First-principles data

Calculations on LaAg2BiO2Se2 (P4mm) with DFT (PBEsol) yield a ΔEf of -1.34 eV/atom.
With DFT (PBEsol), we obtain for TaRuSi (Pnma) a ΔEf of -0.70 eV/atom.
With DFT (r2SCAN), we obtain for Hf₃TiRh₄Si₄ (P-1) a ΔEf of -1.09 eV/atom.
With DFT (r2SCAN), we obtain for Ag₄IrCu₃ (C2/m) a ΔEf of 0.23 eV/atom.
With DFT (PBEsol), we obtain for HgZn4SSe4 (I-4m2) a ΔEf of -0.58 eV/atom.
Calculations on Pt5Ag (P4/mmm) with hybrid DFT (HSE06) yield a ΔEf of 0.00 eV/atom.
With DFT (r2SCAN), we obtain for Ga2AlN3 (C2221) a ΔEf of -1.01 eV/atom.
Experiment gives GaSe (P-6m2) a formation enthalpy of -159 kJ/mol (298 K). Calculations on GaSe (P6₃/mmc) with hybrid DFT (HSE06) (remark: doubtful: it includes the strain energy of another functional's geometry) yield a ΔEf of -0.33 eV/atom.
Calculations on Ag2In2S3Te (C2) with DFT (LDA) (remark: doubtful: it includes the strain energy of another functional's geometry) yield a ΔEf of -0.39 eV/atom.
Calculations on HfNbSi2C4 (P3m1) with DFT (PBEsol) yield a ΔEf of -0.01 eV/atom.
With BLYP, we obtain for Fe₅Ni₆Al (Immm) (remark: doubtful: it includes the strain energy of another functional's geometry) a ΔEf of -0.10 eV/atom.
With DFT (r2SCAN), we obtain for In3Al2As5 (C2/m) a ΔEf of -0.18 eV/atom.
With DFT (r2SCAN), we obtain for Si2SnGe (C2/m) (remark: doubtful: a label or description may not fit the structure that was computed) a ΔEf of 0.75 eV/atom.
With PET-OMAD-S (machine-learned potential), we obtain for Sn6Pb2TeSe7 (I4/mmm) a ΔEf of -0.43 eV/atom.
With DFT (PBEsol), we obtain for Hf₂C (P-3m1) a ΔEf of -0.68 eV/atom.
With SevenNet-0 (machine-learned potential), we obtain for RbNa₂Au₃BiAs (R3m) (remark: doubtful: it relaxed to a cell whose proportions differ from the given one's by over 8%) a ΔEf of -0.39 eV/atom.
With DFT (PBEsol), we obtain for In₂TaNbO₈ (P2) a ΔEf of -2.39 eV/atom.
With hybrid DFT (HSE06), we obtain for AuCuGaAl (F-43m) a ΔEf of -0.08 eV/atom.
Calculations on Zr₄Pt₇Ge₆ (Im-3m) with DFT (PBEsol) yield a ΔEf of -0.77 eV/atom.
Calculations on Ag₂ZnSiTe₄ (I-4) with DFT (PBEsol) yield a ΔEf of -0.13 eV/atom.
Calculations on In₃Al₂Sb₅ (C2/m) with DFT (r2SCAN) yield a ΔEf of -0.01 eV/atom.
With MACE-MPA-0 (machine-learned potential), we obtain for LaNiBi2 (P4/nmm) a ΔEf of -0.57 eV/atom.
With DFT (PBEsol), we obtain for AgCuHgSnTe4 (I-4) a ΔEf of -0.11 eV/atom.
With vdW-DF-cx, we obtain for TiIr₂Al₅ (I4/mmm) a ΔEf of -0.65 eV/atom.
With TM, we obtain for Sn₃Ti₂SSe₉ (P3m1) (remark: doubtful: it includes the strain energy of another functional's geometry) a ΔEf of -0.73 eV/atom.
With PET-OMat-S (machine-learned potential), we obtain for ZrIr2SiGe (I4mm) a ΔEf of -0.71 eV/atom.
Calculations on Fe₆Si (R-3m) (spins ferromagnetic) with optPBE-vdW yield a ΔEf of -0.15 eV/atom.
With SCAN, we obtain for Ti₂Co₄ZnAl (P4/mmm) (remark: doubtful: it includes the strain energy of another functional's geometry) a ΔEf of -0.42 eV/atom.
With DFT (r2SCAN), we obtain for Li₃AsSSe₃ (Cm) (remark: doubtful: it includes the strain energy of another functional's geometry) a ΔEf of -0.86 eV/atom.
With hybrid DFT (HSE06), we obtain for Au₈Zn₂Cd (C2/m) a ΔEf of -0.16 eV/atom.
With DFT (PBEsol), we obtain for YSc2Pd3 (P4/mmm) a ΔEf of -0.89 eV/atom.
With PET-OMat-S (machine-learned potential), we obtain for MnCo₄Al₅ (P4/mmm) a ΔEf of -0.54 eV/atom.